Computed values

| crystal | space group | system | theory | result | experiment |
|---|---|---|---|---|---|
| CsYSe2O6 | Pa-3, #205 | - | r2SCAN | mean atomic volume 17.4 Å³/atom | volume = 17.10 Å³/atom (298 K, diffraction) |
| PdFeLa2O6 | C2/m, #12 | - | r2SCAN+U | shear modulus 49.0 GPa; Young's modulus 133 GPa; Poisson's ratio 0.36; theoretical density 7.03 g/cm^3; modulus of hydrostatic compression 157 GPa; elastic anisotropy index Aᵁ 1.7 | - |
| AgBSe2 | Cc | - | r2SCAN | elastic tensor component C11 31.6 GPa; elastic tensor component C12 14.9 GPa; elastic tensor component C13 32.4 GPa; elastic tensor component C22 55.5 GPa; elastic tensor component C23 36.7 GPa; elastic tensor component C33 88.3 GPa | - |
| Y2LiKO4 | Cmcm, #63 | - | r2SCAN+SOC | valence-band spin-splitting energy 0.00 meV; linear-in-k valence-band spin-splitting parameter 0.00 eV Å; CB spin splitting 0.00 meV; spin-splitting parameter α of the conduction band 0.00 eV Å | - |
| SnHfCa2N4 | P2/m, #10 | - | r2SCAN | convex hull distance ΔE_hull 46 meV atom⁻¹; atomisation energy per atom 5.28 eV per atom; theoretical density 6.87 g/cm^3; formation energy E_f calculated with spin–orbit coupling (SOC) -1.162 eV per atom | - |
| ScAlSe3 | Pnma | - | r2SCAN+rVV10 | shear modulus 18.9 GPa; Young's modulus 48.1 GPa; Poisson's ratio 0.27; theoretical density 3.99 g/cm^3; modulus of hydrostatic compression 34.4 GPa; elastic anisotropy index Aᵁ 1.1 | - |
| AlAuSc2C | P4/mmm, #123 | - | r2SCAN | ΔEf -0.67 eV per atom | - |
| Ag7Se | Fm-3m, #225 | - | r2SCAN | interband ε2 at 3 eV 5.6; interband ε2 at 5 eV 3.3 | - |
| Sc2Ni3CuSi4 | P-4m2 | - | r2SCAN | Ni–Si nearest-neighbor distance 2.21 Å; Cu–Si nearest-neighbor distance 2.32 Å; Sc–Si nearest-neighbor distance 2.89 Å | - |
| AlFe3 | Immm, #71 | - | r2SCAN | colour parameter L* 79; CIE a* -1; CIELAB b* (+ yellow, − blue) 5; metric chroma C*ab 5 | - |
| CeLa2Na3S6 | C2/m, #12 | - | r2SCAN+rVV10 | mean atomic volume 24.9 Å³/atom | - |
| RhAgBa2O6 | I4/m, #87 | - | r2SCAN | Rh–O nearest-neighbor distance 1.91 Å; Ag–O nearest-neighbor distance 2.12 Å; Ba–O nearest-neighbor distance 2.74 Å | - |
| InAu3Mg2La3 | Amm2, #38 | - | r2SCAN | average La Bader charge 1.44 e; average Mg Bader charge 1.35 e; average Au Bader charge -2.20 e; average In Bader charge -0.41 e | - |
| Cs2AgCu2F7 | I4/mmm | - | r2SCAN | magnetic moment 0.00 μB/atom | - |
| Ba4GeSeBr2 | P2/m | - | r2SCAN+rVV10 | average Ba Bader charge 1.33 e; average Ge Bader charge -2.09 e; average Se Bader charge -1.46 e; average Br Bader charge -0.87 e | - |
| In2Au5Ba | Immm, #71 | - | r2SCAN | absorption cross section per unit volume of a small sphere in water from 400 to 700 nm 23 μm²/μm³; absorption cross section per unit volume of a small sphere in water from 700 to 1350 nm 4.9 μm²/μm³ | - |
| ZnSrOS | Cmc2_1, #36 | - | r2SCAN shifted to the HSE06 gap | direct optical absorption onset E_onset at 1 μm⁻¹ 3.83 eV; calculated absorption onset relative to the band gap 0.03 eV; direct optical absorption onset E_onset at 10 μm⁻¹ 4.75 eV; direct absorption coefficient at 589 nm 0.00 per μm; η_max of an ideal 0.5 μm thick solar cell (direct transitions only) 0.2 % | - |
| Cd2Ge3O8 | C2/m, #12 | - | r2SCAN | me* at 4° from c 0.26 mₑ; electron effective mass along [010] 0.27 mₑ; conduction-band effective mass 4° off the bc-plane normal 0.28 mₑ | - |
| Cs4InBr5 | I4 | - | HSE06 | calculated VBM–CBM gap 4.01 eV | - |
| SnIn4Se7 | Pmn2_1, #31 | - | r2SCAN+rVV10 shifted to the HSE06 gap | n∞ 2.61; electronic dielectric constant 6.79; real refractive index (589 nm) 2.92; Δn (long-wavelength limit) 0.031; refractive-index anisotropy at 589 nm 0.062; direct optical absorption onset E_onset at 1 μm⁻¹ 2.37 eV | - |
| PbNaBrF2 | P4mm, #99 | - | r2SCAN | mean Bader atomic volume of sodium 9.2 Å3; mean Bader atomic volume of lead 22.6 Å3; mean Bader atomic volume of bromine 41.0 Å3; mean Bader atomic volume of fluorine 16.1 Å3 | - |
| IrTi4Hf | C2/m, #12 | Mössbauer hyperfine parameters of 193Ir | r2SCAN | Ir Mössbauer shift δ (w.r.t. Ir metal) 2.03 mm/s | - |
| BiBrCl4 | C2/c, #15 | - | r2SCAN+rVV10 | intralayer electron effective mass 1.2 mₑ; electron DOS effective mass 7.9 mₑ; CB effective density of states at 300 K 5.6e+20 per cm³; energy separation between the two lowest conduction bands 0.00 eV; effective mass of holes 6.5 mₑ; in-plane hole effective mass 5.3 mₑ | - |
| TaBiS4 | C2/m, #12 | - | r2SCAN+rVV10 | DOS at the Fermi level (SOC included) 0.06 per eV per atom | - |
| GaIn5Rh6 | Cmmm, #65 | - | r2SCAN | mean imaginary part of the interband dielectric function from 800 to 2500 nm 20 | - |
| CeAgCs2Br6 | Fm-3m, #225 | - | r2SCAN+U | band gap pressure coefficient -4.7 meV/GPa; calculated band gap volume deformation potential 0.11 eV; calculated change in the smallest direct energy gap per unit volumetric strain 0.11 eV; volume dependence of the magnetic moment, ∂ln m/∂ln V 0.00; modulus of hydrostatic compression 23.2 GPa | - |
| IrFe2Sr3O9 | C2/m, #12 | - | r2SCAN+U | maximum spin moment within an atomic sphere 3.89 μB | - |
| ZnBe2Zr2 | Cmmm, #65 | - | r2SCAN | Re(ε) at 633 nm -2.7; ε2 at 633 nm 21 | - |
| Mn4GeC2As | P-6m2, #187 | - | r2SCAN | As-site Vzz -9.05 ×10²¹ V/m²; EFG asymmetry (As) 0.00; absolute value of eQV_zz/h at the arsenic nucleus 68.0 MHz; maximum arsenic nuclear quadrupole resonance (NQR) frequency 34.0 MHz | - |
| AlPd5Sc | P4/mmm, #123 | - | r2SCAN | N(EF) 0.34 per eV per atom | - |
| Ba2Sc2Bi2As | I4/mmm | - | r2SCAN+rVV10 | Ba-site Vzz -8.34 ×10²¹ V/m²; EFG asymmetry (Ba) 0.00; absolute value of eQV_zz/h at the barium nucleus 47.6 MHz; maximum barium nuclear quadrupole resonance (NQR) frequency 23.8 MHz; Sc-site Vzz -8.26 ×10²¹ V/m²; EFG asymmetry (Sc) 0.25 | - |
| In2O3 | P6_3/mmc, #194 | - | r2SCAN | mean Bader atomic volume of indium 12.8 Å3; mean Bader atomic volume of oxygen 13.9 Å3 | - |